Computed values

We ran optB88-vdW+SOC on YPd<sub>2</sub>Al<sub>3</sub> (P6/mmm) (on the lattice of UPd2Al3) and found that its computed VBM–CBM gap is 0.00 eV.

When PI<sub>5</sub> (P4/nmm) is calculated with M06-SX, the computed VBM–CBM gap is 0.00 eV.

We ran rev-vdW-DF2 on PtTa<sub>2</sub>S<sub>4</sub>Se<sub>2</sub> (C2/m) (-1.2% uniaxial strain along [010]) and found that its computed VBM–CBM gap is 0.00 eV.

When Bi<sub>2</sub>SbTe<sub>3</sub> (P-3m1) (-1.5% uniaxial strain along [0001]) is calculated with HSE06+D3(BJ), the computed VBM–CBM gap is 0.00 eV.

When Zr<sub>2</sub>Ta<sub>2</sub>CN<sub>3</sub> (Imm2) is calculated with DFT-HSE06, the computed VBM–CBM gap is 0.00 eV.

We ran OFR2 on Li<sub>2</sub>MoF<sub>6</sub> (P312) and found that its computed VBM–CBM gap is 0.00 eV.

When Ba2PtO2F2 (I4/mmm) (-1.2% biaxial strain in the (110) plane) is calculated with DFT-PBEsol, the computed VBM–CBM gap is 0.00 eV.

We ran WC on LaTaN<sub>2</sub>O (P4mm) and found that its computed VBM–CBM gap is 0.43 eV. When LaTaN2O (phase not stated) is measured, the optical gap is 2.0 eV (powder, diffuse reflectance onset).

When VCoGe<sub>2</sub> (P4/nmm) (-1% biaxial strain in the (001) plane) is calculated with HISS, the computed VBM–CBM gap is 0.00 eV.

We ran revM11 on SiSe2 (P21/c) and found that its computed VBM–CBM gap is 8.19 eV. Measurements on SiSe2 (phase not stated) find a band gap of 2.4 eV.

We ran HSEsol on C<sub>4</sub>H<sub>6</sub>Cl<sub>10</sub>Si<sub>4</sub> (P-1) and found that its computed VBM–CBM gap is 6.34 eV.

When Hf<sub>5</sub>Te<sub>6</sub>Se<sub>2</sub> (C2/m) is calculated with DFT-PBEsol, the computed VBM–CBM gap is 0.00 eV.

We ran sX-LDA on M'-type YTaO<sub>4</sub> (+1.2% shear strain between [100] and [010]) and found that its computed VBM–CBM gap is 5.36 eV. Experiment gives YTaO4 (P2/c) an optical gap of 5.1 eV (at an unstated temperature, from absorption and luminescence, on a powder).

We ran HISS on AgNi<sub>2</sub>IO<sub>6</sub> (R3) (+2% biaxial strain in the (0001) plane) (remark: not the ground state) and found that its computed VBM–CBM gap is 3.26 eV.

We ran DFT-PBEsol on Ta<sub>5</sub>Al (C2/m) and found that its computed VBM–CBM gap is 0.00 eV.

When Sr<sub>3</sub>WO<sub>6</sub> (C2/m) is calculated with CAM-B3LYP, the computed VBM–CBM gap is 7.53 eV.